Simulation summary

| Compound | Space group | System | Method | Remark | Theoretical band gap [eV] | measured |
|---|---|---|---|---|---|---|
| ZrTi₂AgN | P4/mmm, No. 123 | uniaxial ε_[110] = +2%, ε⊥ = 0 | DFT-PBEsol | - | 0.00 | - |
| SrYZn2Si2 | P-3m1 | - | HSE12s | - | 0.00 | - |
| Ca₃Cd₂P₄ | C2/m, No. 12 | - | r2SCAN+SOC | - | 0.00 | - |
| N | C2/c | +2% uniaxial strain along [001], other dimensions held | revPBE0 | - | 10.46 | N2 (Pa-3): optical gap 8.5 eV (film, 6 K, VUV absorption) |
| ordered Mg₀.₅Cd₀.₅Te | P-4m2, No. 115 | - | DFT-r2SCAN | - | 1.95 | - |
| Cd₃AsClI₂ | Pm, No. 6 | at the lattice parameters of Cd₃SbClI₂ | rSCAN | - | 1.13 | - |
| Rh₄Ni | Immm, No. 71 | - | DFT-HSE06 | - | 0.00 | - |
| Sc₂CoIn | P4/mmm, No. 123 | -1.5% equibiaxial strain in (100) | HISS | - | 0.00 | - |
| NiTaO₄ | F222, No. 22 | at the lattice parameters of FeTaO₄ | DFT-HSE06 | doubtful | 1.01 | - |
| Ca₂NI | P6₃/mmc, No. 194 | under 0.5 GPa pressure | HISS | - | 3.92 | - |
| Mg₂TaIn | P4/mmm, No. 123 | - | DFT-HSE06 | - | 0.00 | - |
| Sr₂Ge | Fm-3m, No. 225 | -0.5% strain applied along the [111] axis | MN12-SX | - | 0.76 | - |
| Ba2Cu2Cd2S5 | C2/m | +2% uniaxial strain along [001] | DD-RSH-CAM+SOC | - | 2.73 | unstrained Ba2Cu2Cd2S5 (C2/m): band gap 2.21 eV (UV-vis diffuse reflectance) |
| beta-Ga₂O₃ | - | (001)-plane biaxial strain: +2%, cell clamped out of plane | r2SCAN+D3(BJ)-ATM | - | 2.67 | unstrained Ga2O3 (C2/m): band gap 4.8 eV (approximate) |
| ZrSn₂S₃Se₃ | P3m1, No. 156 | at the lattice parameters of ZrPt₂S₃Se₃ | evGW0@r2SCAN | - | 0.62 | - |
| RuWO₅ | Amm2, No. 38 | - | DFT-HSE06 | - | 0.00 | - |